trinickel silicide (Fm-3m, #225) by GGA-PBEsol => electronic DOS in a window of about ±0.2 eV centered on the Fermi energy 0.662 states/eV per atom, average band velocity magnitude at EF 4.533 10⁵ m/s
Cu3AsSe4 (I-42m), +3% shear strain between [110] and [001] by optB88-vdW => electronic DOS in a window of about ±0.2 eV centered on the Fermi energy 0.321 states/eV per atom
Cd2 Se1 Te1 (Pmmn, #59) by r2SCAN+SOC => electronic DOS in a window of about ±0.2 eV centered on the Fermi energy 0.218 states/eV per atom
tellurium (Pm-3m, #221), at 3 gigapascals by AM05 => electronic DOS in a window of about ±0.2 eV centered on the Fermi energy 0.527 states/eV per atom, average band velocity magnitude at EF 16.41 10⁵ m/s, polarization-averaged intraband plasma energy 11.24 eV, ρ0λ averaged over transport directions 6.414 10⁻¹⁶ Ω m²
intermetallic Zr₂TiCu (P4/mmm, #123) by r2SCAN+rVV10 => electronic DOS in a window of about ±0.2 eV centered on the Fermi energy 0.740 states/eV per atom, average band velocity magnitude at EF 3.010 10⁵ m/s
CaAs3 (C2/m) by GGA-PBEsol => electronic DOS in a window of about ±0.2 eV centered on the Fermi energy 0.140 states/eV per atom, VRH shear modulus G 26.77 GPa, Young's modulus E in the Hill approximation 67.41 GPa, ν_VRH 0.259, polycrystalline longitudinal sound velocity 4.072 km s⁻¹, shear sound speed (polycrystalline) 2.322 km s⁻¹
scandium sulfide (Sc₄S) (R-3m, #166), at 0.5 gigapascals by LDA => electronic DOS in a window of about ±0.2 eV centered on the Fermi energy 1.304 states/eV per atom
Pt1 S3 Te1 Zr1 (P3m1, #156) by rVV10 => electronic DOS in a window of about ±0.2 eV centered on the Fermi energy 0.197 states/eV per atom, VRH shear modulus G 21.37 GPa, Young's modulus E in the Hill approximation 54.61 GPa, C11 116.0 GPa, C12 33.17 GPa, C13 19.18 GPa
AlB2-type hafnium diboride (P6/mmm, #191) by GGA-PBEsol => electronic DOS in a window of about ±0.2 eV centered on the Fermi energy 0.098 states/eV per atom
B2 PdIn by GGA-PBEsol => electronic DOS in a window of about ±0.2 eV centered on the Fermi energy 0.347 states/eV per atom, average band velocity magnitude at EF 10.01 10⁵ m/s
Mn2AlGe (I4mm) by HSE => electronic DOS in a window of about ±0.2 eV centered on the Fermi energy 0.242 states/eV per atom, average band velocity magnitude at EF 3.675 10⁵ m/s
Au2AgCu2Sn (P-4m2) by LDA => electronic DOS in a window of about ±0.2 eV centered on the Fermi energy 0.368 states/eV per atom
calcium yttrium indium oxide (CaY₂InO) (P4/mmm, #123) by GGA-PBEsol => electronic DOS in a window of about ±0.2 eV centered on the Fermi energy 0.422 states/eV per atom, VRH shear modulus G 56.00 GPa, Young's modulus E in the Hill approximation 135.7 GPa, C11 159.9 GPa, C12 47.58 GPa, C13 40.09 GPa
Li2RuIn (F-43m) by GGA-PBEsol => electronic DOS in a window of about ±0.2 eV centered on the Fermi energy 0.528 states/eV per atom, average band velocity magnitude at EF 4.326 10⁵ m/s, VRH shear modulus G 28.75 GPa, Young's modulus E in the Hill approximation 77.21 GPa, C11 96.35 GPa, C12 74.60 GPa
Ge1 Si4 Sn3 (Cmm2, #35), (001) in-plane biaxial strain of +4.5% by TPSS => electronic DOS in a window of about ±0.2 eV centered on the Fermi energy 0.044 states/eV per atom
niobium (Fddd, #70), (010) in-plane biaxial strain of +0.75% by LDA => electronic DOS in a window of about ±0.2 eV centered on the Fermi energy 1.076 states/eV per atom, average band velocity magnitude at EF 5.762 10⁵ m/s, E_strained − E_unstrained 0.892 meV per atom, ⟨σ∥⟩ (tension positive) 1.398 GPa
Ti4IrPt (P4/mmm) by r2SCAN+D3(BJ)-ATM+SOC => electronic DOS in a window of about ±0.2 eV centered on the Fermi energy 0.493 states/eV per atom
zinc antimonide (Zn₇Sb) (P-6m2, #187) by HSE (remark: doubtful) => electronic DOS in a window of about ±0.2 eV centered on the Fermi energy 0.334 states/eV per atom
As2 Ga5 N2 P1 (R3m, #160) by rev-vdW-DF2 => electronic DOS in a window of about ±0.2 eV centered on the Fermi energy 0.080 states/eV per atom
lutetium cobalt germanide (LuCo₂Ge₂) (I4/mmm, #139), +3% [001] uniaxial strain, lateral dimensions fixed by MS-B86bl => electronic DOS in a window of about ±0.2 eV centered on the Fermi energy 0.375 states/eV per atom
intermetallic Cu₆MgAl (P-6m2, #187) by r²SCAN (remark: doubtful) => electronic DOS in a window of about ±0.2 eV centered on the Fermi energy 0.316 states/eV per atom
indium mercury bismuth phosphide (InHgBi₂P₂) (Pm, #6) by HSE => electronic DOS in a window of about ±0.2 eV centered on the Fermi energy 0.332 states/eV per atom, VRH shear modulus G 14.58 GPa, Young's modulus E in the Hill approximation 38.75 GPa, ν_VRH 0.329, polycrystalline longitudinal sound velocity 2.581 km s⁻¹, shear sound speed (polycrystalline) 1.304 km s⁻¹
intermetallic LaPdCuZn (R3m, #160) by mBEEF => electronic DOS in a window of about ±0.2 eV centered on the Fermi energy 0.569 states/eV per atom, average band velocity magnitude at EF 5.224 10⁵ m/s
vanadium gallium oxide (VGaO₂) (R-3m, #166) by r2SCAN+D3(BJ) (remark: doubtful: the cells may be in different spin or electronic states, so their differences needn't come from the stated change) => electronic DOS in a window of about ±0.2 eV centered on the Fermi energy 0.617 states/eV per atom, average band velocity magnitude at EF 2.869 10⁵ m/s
B2 NiMn (Pm-3m), +3% uniaxial strain along [001] by LAK => electronic DOS in a window of about ±0.2 eV centered on the Fermi energy 0.404 states/eV per atom, average band velocity magnitude at EF 4.821 10⁵ m/s, DOS spin polarization near EF -24.39 %, largest local spin magnetic moment μ_spin 3.922 Bohr magnetons, E_strained − E_unstrained 5.031 meV per atom, σ (uniaxial, tension positive) 3.575 GPa
MnNi4 (Immm) by GGA-PBEsol => electronic DOS in a window of about ±0.2 eV centered on the Fermi energy 1.608 states/eV per atom, DOS spin polarization near EF -16.40 %, VRH shear modulus G 95.45 GPa, Young's modulus E in the Hill approximation 239.6 GPa, largest local spin magnetic moment μ_spin 2.565 Bohr magnetons, ν_VRH 0.255; vs experimental value: MnNi4 (alloy, Fm-3m): Young's modulus 191 GPa (nanoindentation); Ni0.8Mn0.2 (alloy): ordered moment 0.98 μB (for Mn, 96 K, in 20 kOe field, neutron diffuse scattering)
intermetallic Nb₂MoZn (P4/mmm, #123), -0.75% uniaxial deformation along [110] by PBEsol+SOC => electronic DOS in a window of about ±0.2 eV centered on the Fermi energy 0.505 states/eV per atom
C1 Si6 Sn3 (Imm2, #44), (001) in-plane biaxial strain of +2% by GGA-PBEsol => electronic DOS in a window of about ±0.2 eV centered on the Fermi energy 0.147 states/eV per atom, E_strained − E_unstrained 6.994 meV per atom, ⟨σ∥⟩ (tension positive) 2.481 GPa
molybdenum titanium silicide (Mo₂TiSi₃) (Amm2, #38), +0.75% uniaxial deformation along [010] by HSE => electronic DOS in a window of about ±0.2 eV centered on the Fermi energy 0.081 states/eV per atom, E_strained − E_unstrained 0.820 meV per atom, σ (uniaxial, tension positive) 2.476 GPa
intermetallic Fe₂CoMn₂Ni (P4mm, #99), fixed Fe₂CoPt₂Ni cell by MS1 => electronic DOS in a window of about ±0.2 eV centered on the Fermi energy 0.629 states/eV per atom, DOS spin polarization near EF -46.93 %, largest local spin magnetic moment μ_spin 3.652 Bohr magnetons
tantalum ruthenium germanide (TaRu₃Ge₂) (P4/mmm, #123), +1.6% uniaxial deformation along [001] by HSE => electronic DOS in a window of about ±0.2 eV centered on the Fermi energy 0.394 states/eV per atom, σ (uniaxial, tension positive) 4.176 GPa
As1 La2 P4 Sc3 (Imm2, #44), (010) in-plane biaxial strain of +2.4% by AM05 => electronic DOS in a window of about ±0.2 eV centered on the Fermi energy 0.124 states/eV per atom